Calculated properties

formula  symmetry  system  method  remark  result  observed
rhombohedral TlSbTe2 (thallium antimony ditelluride)  R-3m, #166  (0001) facet  r2SCAN+rVV10  -  surface energy per unit area 0.33 J/m2  -
monoclinic cesium gallium sulfide (CsGa3S5)  P2_1/c, #14  -  r2SCAN+rVV10  -  computed Kane energy EP of the lowest direct interband transition 0.00 eV  -
cubic TiMo2Al intermetallic  Fm-3m, #225  -  r²SCAN  the magnetic order is undecided  net magnetization 0.23 μ_B/atom  -
monoclinic gallium aluminum nitride (Ga3AlN4)  Pm, #6  -  Boltzmann equation in r2SCAN  -  off-diagonal fraction κOD/κL at 300 K (BTE, r2SCAN) 0.00 %; κL anisotropy (max/min) at 300 K from the r²SCAN phonon BTE 1.30; lowest principal lattice thermal conductivity at 300 K from the phonon Boltzmann equation with r2SCAN force constants 126.38 W/(m·K); mean relative phonon linewidth at 300 K (BTE, r2SCAN) 0.30 %; mean κ_lat at T = 300 K obtained by solving the phonon Boltzmann equation with r2SCAN force constants 141.24 W/(m·K); isotropically averaged lattice contribution to the thermal conductivity for a crystallite size of 20 nm at 300 K (DFT, r2SCAN) 13.1 W/(m·K)  -
orthorhombic magnesium scandium zirconium nitride (Mg2Sc4Zr3N9)  Immm, #71  -  r²SCAN  -  net magnetization 0.00 μ_B/atom  -
Cu2V2O7  P-1  -  r2SCAN+U  -  maximum local magnetic moment 0.72 μ_B; μ0M 0.00 T; E(lowest non-FM order) − E(FM) -4 meV per magnetic atom  Cu2V2O7 (Fdd2): ordered moment = 0.93 μB (for Cu, neutron diffraction)
rhombohedral calcium tin oxide (Ca2Sn3O8)  R-3m, #166  -  r2SCAN+rVV10  -  formation enthalpy -2.39 eV/atom  -
trigonal potassium cobalt manganese oxide (KCoMn2O6)  P-31m, #162  temperature: 300  Boltzmann equation in r2SCAN+U  without scattering by spins  average lattice thermal conductivity at 300 K from the Boltzmann transport equation with r2SCAN+U 24.30 W/(m·K); lowest directional κL at 300 K (r²SCAN+U) 2.02 W/(m·K); ratio of the largest to the smallest principal lattice thermal conductivity at 300 K in r2SCAN with a Hubbard U correction 17.5  -
tetragonal Ga4GeSb2Se  I-42m, #121  -  Boltzmann equation in r2SCAN+rVV10  -  κL anisotropy (max/min) at 300 K from the r²SCAN phonon BTE 1.09; lowest principal lattice thermal conductivity at 300 K from the phonon Boltzmann equation with r2SCAN force constants 9.32 W/(m·K); average frequency-normalised phonon broadening at 300 K from r2SCAN including dispersion interactions 0.9 %; mean κ_lat at T = 300 K obtained by solving the phonon Boltzmann equation with r2SCAN force constants 9.91 W/(m·K)  -
tetragonal TlPb2Mg2V3O12  I4_1/acd, #142  temperature: 300  r2SCAN+U  -  phonon thermal conductivity κph in the direction where it is highest, from the Boltzmann equation with r2SCAN+U at 300 K 0.95 W/(m·K); average lattice thermal conductivity of the isotopically pure crystal at 300 K (BTE, r2SCAN+U) 0.89 W/(m·K); relative weight of four-phonon processes in the scattering of heat-conducting phonons at 300 K (r2SCAN+U Boltzmann transport) 16.6 %; r2SCAN+U BTE phonon MFP at 50% thermal conductivity accumulation at 300 K 1.5 nm; lattice thermal conductivity along the a axis at 300 K from the Boltzmann transport equation with r2SCAN+U 0.95 W/(m·K); κ_lat,b (300 K, BTE, r²SCAN+U) 0.95 W/(m·K)  -
BaCa2WO6  R3  -  r2SCAN+U  -  modulus of elasticity in shear 59 GPa; E-modulus 150 GPa  -
TbBeAlB3  Cmmm  -  a learned potential, on a structure that the potential relaxed and DFT didn't  -  volume after relaxation with a machine-learning interatomic potential instead of DFT 10.89 Å3/atom; ΔEf with both energy and relaxation from an ML potential instead of DFT -0.353 eV/atom; energy relative to competing phases from a machine-learning potential, on a geometry optimized with the potential but not with DFT 120 meV per atom  -
tetragonal InTaOF4  P4/mmm, #123  -  HSE06, of the electrons alone, at long wavelengths  -  refractive index anisotropy (Δn) 0.247; refractive index 1.675  -
tetragonal titanium molybdenum gallium hydride (Ti5MoGa2H2)  P4/mmm, #123  -  r²SCAN  -  mean atomic volume 13.0 Å3/atom  -
YZr2N3  P4/nmm  -  GGA-PBEsol  -  electron-phonon-coupling-weighted log-average phonon energy 29.7 meV; intrinsic London penetration depth 42 nm; superconducting coherence length in the clean limit 94 nm; superconducting gap variation over the Fermi surface 87 %; λ⟨ω²⟩ 979 meV²  -
Sr2Br3F13  P-1  -  PBE0  without LO-TO splitting  highest phonon wavenumber at q = 0 (without LO–TO splitting) 642 1/cm  -